Simulation summary

compound, space group, system, functional, result, experimental value
ordered Cd0.75Zn0.25S0.75Te0.25, Pm, -, GGA-PBEsol, transverse wave speed cT in a polycrystalline solid 1.905 km/s; Debye temperature derived from elastic moduli 217.1 K, -
L12 Pt3V, -, +1.5% uniaxial strain along [001], r²SCAN, crystallographic density Dx 17.75 g cm⁻³; mean nearest-neighbour distance 2.743 Å; minimum distance from V to its nearest neighbors 2.743 Å; longest center-to-vertex distance in the V coordination polyhedron 2.770 Å; ⟨ε⊥⟩ -0.494 %, -
ordered In0.75Ga0.25P0.25Sb0.75, Amm2, -, MACE-MPA-0 (machine-learned potential), bulk modulus B 44 GPa, -
WC-type CMo, -, +3% biaxial strain in the (10-10) plane, MS2, atomic volume 10.7 A^3/atom, -
trirutile-type MgO6Ta2, -, +0.8% uniaxial strain along [110], MACE-MPA-0+D3(BJ) (machine-learned potential), atomic volume 11.6 A^3/atom, unstrained MgO6Ta2 (P42/mnm): volume 11.38 Å³/atom (diffraction)
Co2GaGe, Fm-3m, -, r2SCAN+SOC, DOS within ~0.2 eV of EF 0.315 states/eV per atom; largest local magnetic moment (spin contribution) 0.814 Bohr magnetons; largest orbital moment magnitude on any atom 0.025 Bohr magnetons, -
O4SnZn2, I-42m, -, GGA-PBEsol, atomic volume 14.2 A^3/atom, -
kotulskite (PdTe), P63/mmc, -, HISS, theoretical band gap Eg 0.00 eV, "band gap 0 eV (NiAs type, a metal, no gap)"